Calculated properties

Task: estimate the DD-r²SCANH result for BiScS₃ in P2₁/m.
Answer: calculated widest gap near the Fermi level 2.238 eV and calculated gap between filled and empty levels 2.238 eV

Q: What does r²SCAN+D3(BJ) give for Hg on the In site (Hg_In) in InAgGeS₄ in I-4 (1/5 substitution)?
A: The calculated widest gap near the Fermi level is 1.928 eV and the calculated gap between filled and empty levels is 0.000 eV.

Task: estimate the HSEsol result for CdHgZn2Te4 in R3m.
Answer: calculated widest gap near the Fermi level 1.092 eV and calculated gap between filled and empty levels 1.092 eV

Q: What does HSE06 hybrid DFT give for Zn₂Cd₃MgO₆ in R3?
A: The calculated widest gap near the Fermi level is 1.800 eV and the calculated gap between filled and empty levels is 1.800 eV.

Q: What does HSE06 hybrid DFT give for P on the Se site (P_Se) (site 3 of 7) in HgCd₄Mg₂Se₇ in R3m (1/28 substitution) (remark: doubtful)?
A: The calculated widest gap near the Fermi level is 1.065 eV, the net spin moment of the cell is 0.000 μB and the largest spin moment on one atom is 0.000 μB.

Q: What does DD-RSH-CAM give for neutral antisite Se on the W sublattice (Se_W) in WSSe in Pnnm (24-atom supercell)?
A: The calculated widest gap near the Fermi level is 0.519 eV.
Experimentally, WSSe (P3m1) has an optical gap of 1.9 eV (film, 1 layer, 0 K, photoluminescence).

Q: What does r²SCAN+rVV10 give for a neutral In vacancy defect (Vac_In) (site 3 of 4) in Ga₃In₄As₇ in P1 (28-atom supercell)?
A: The calculated widest gap near the Fermi level is 0.276 eV and the calculated gap between filled and empty levels is 0.000 eV.

Q: What does r²SCAN+D3(BJ) give for B on the Si site (B_Si) in InSiTe₃ in P-31m (1/6 substitution)?
A: The calculated widest gap near the Fermi level is 0.640 eV and the calculated gap between filled and empty levels is 0.000 eV.

Task: estimate the HSE06 hybrid DFT result for Ni substituting for Bi in rhombohedral BiAlO3 in R3c (1 in 8).
Answer: calculated widest gap near the Fermi level 4.004 eV, calculated gap between filled and empty levels 0.000 eV, net spin moment of the cell 3 μB and largest spin moment on one atom 1.713 μB

Task: estimate the HISS+SOC result for neutral antisite Al on the B sublattice (Al_B) (site 1 of 3) in Al₂Ga₃B₃P₈ in P222 (32-atom supercell).
Answer: calculated widest gap near the Fermi level 2.057 eV and calculated gap between filled and empty levels 2.057 eV

Q: What does M06-SX give for Ta on the Al site (Ta_Al) (site 3 of 3) in Al₄CO₄ in Cmc2₁ (1/16 substitution)?
A: The calculated widest gap near the Fermi level is 3.274 eV and the calculated gap between filled and empty levels is 1.868 eV.

Task: estimate the r2SCAN meta-GGA result for CsPS3 in Immm.
Answer: calculated widest gap near the Fermi level 2.224 eV and calculated gap between filled and empty levels 2.224 eV

Q: What does HSE12 give for Al₂ScB₃N₆ in Cm?
A: The calculated widest gap near the Fermi level is 4.731 eV and the calculated gap between filled and empty levels is 4.731 eV.

Task: estimate the r²SCAN+D3(BJ) result for Br on the S site (Br_S) (site 1 of 5) in Pt₂Sn₃S₁₀ in C2/m (1/30 substitution).
Answer: calculated widest gap near the Fermi level 1.437 eV and calculated gap between filled and empty levels 0.000 eV

Task: estimate the HSE06 hybrid DFT result for Pb on the Cu site (Pb_Cu) in ordered CuIn₀.₅Al₀.₅S₂ in I-42m (1/8 substitution).
Answer: calculated widest gap near the Fermi level 1.290 eV and calculated gap between filled and empty levels 0.000 eV

Task: estimate the DSH result for Cl on the O site (Cl_O) in MnSr₂Ge₂OS₆ in P-42₁m (1/4 substitution) (remark: not the ground state; doubtful: the k-mesh, or the interpolation on it, may be too coarse).
Answer: calculated widest gap near the Fermi level 2.782 eV and calculated gap between filled and empty levels 1.058 eV
Experiment gives undoped MnSr2Ge2OS6 (tetragonal, P-421m) a band gap of 3.51 eV.

Q: What does HSE06 hybrid DFT give for As substituting for S in a sheet of ZrS2 (1 in 24) (remark: doubtful: the cell isn't fully relaxed)?
A: The calculated widest gap near the Fermi level is 1.256 eV and the calculated gap between filled and empty levels is 0.000 eV.

Task: estimate the mTASK result for scheelite-type VLuO₄.
Answer: calculated widest gap near the Fermi level 3.675 eV and calculated gap between filled and empty levels 3.675 eV
As measured, VLuO4 (I41/amd) has a band gap of 3.79 eV (normal-incidence reflectance maximum).

Task: estimate the r²SCAN+D3(BJ)-ATM result for Zn₅Mg₂O₇ in C2/m.
Answer: calculated widest gap near the Fermi level 2.296 eV and calculated gap between filled and empty levels 2.296 eV

Q: What does HISS give for Hg on the Cd site (Hg_Cd) (next to 1 S and 3 Se) in ordered Mg₀.₅Cd₀.₅S₀.₇₅Se₀.₂₅ in P3m1 (1/8 substitution)?
A: The calculated widest gap near the Fermi level is 2.514 eV and the calculated gap between filled and empty levels is 2.514 eV.

Q: What does GW (G₀W₀@r²SCAN) give for neutral antisite Se on the Sn sublattice (Se_Sn) (site 1 of 3) in Sn₃ZrSSe₇ in P1 (24-atom supercell) (remark: doubtful)?
A: The calculated widest gap near the Fermi level is 0.404 eV and the calculated gap between filled and empty levels is 0.404 eV.

Q: What does HSEsol give for InCuMg₂Se₄ in Cm?
A: The calculated widest gap near the Fermi level is 0.932 eV and the calculated gap between filled and empty levels is 0.932 eV.

Q: What does HSE06 hybrid DFT give for Ru₂Ba₃NaO₉ in P6₃/mmc (remark: not the ground state)?
A: The calculated widest gap near the Fermi level is 1.464 eV, the calculated gap between filled and empty levels is 0.000 eV and the largest spin moment on one atom is 1.417 μB.

Q: What does HSE06 hybrid DFT give for a neutral Ta vacancy defect (Vac_Ta) in TaLi₂O₃ in C2/m (36-atom supercell)?
A: The calculated widest gap near the Fermi level is 4.803 eV and the calculated gap between filled and empty levels is 0.000 eV.

Q: What does HSE06 hybrid DFT give for SnAlAgSe₄ in Imma?
A: The calculated widest gap near the Fermi level is 0.646 eV and the calculated gap between filled and empty levels is 0.646 eV.
Measurements on SnAlAgSe4 (tetragonal) find a band gap of 1.85 eV.

Task: estimate the HSE06 hybrid DFT result for S on the O site (S_O) (site 3 of 3) in ZrLa₂CaO₆ in P2₁/c (1/24 substitution).
Answer: calculated widest gap near the Fermi level 5.525 eV and calculated gap between filled and empty levels 5.525 eV

Task: estimate the MS-B86bl result for PdCa₄O₆ in R-3c.
Answer: calculated widest gap near the Fermi level 2.361 eV and calculated gap between filled and empty levels 2.361 eV

Task: estimate the DFT (PBEsol) result for Ba on the Y site (Ba_Y) (site 2 of 2) in ZrY₂CaO₆ in R3 (1/8 substitution).
Answer: calculated widest gap near the Fermi level 4.489 eV and calculated gap between filled and empty levels 0.000 eV

Task: estimate the PBE0 result for Zn₄As₂Se in Cmcm.
Answer: calculated widest gap near the Fermi level 1.655 eV and calculated gap between filled and empty levels 1.655 eV

Task: estimate the HSE06 hybrid DFT result for Cd4HgZn3Se8 in Cm.
Answer: calculated widest gap near the Fermi level 1.336 eV and calculated gap between filled and empty levels 1.336 eV

Q: What does SCAN give for BaSrSbI in R3m?
A: The calculated widest gap near the Fermi level is 1.403 eV and the calculated gap between filled and empty levels is 1.403 eV.

Q: What does HSE06 hybrid DFT give for Se on the S site (Se_S) in LaSF in Pnma (doped with 12.5% selenium)?
A: The calculated widest gap near the Fermi level is 4.004 eV and the calculated gap between filled and empty levels is 4.004 eV.
Experiment gives undoped LaSF (tetragonal, PbFCl type, P4/nmm) an optical gap of 3.0 eV (diffuse reflectance).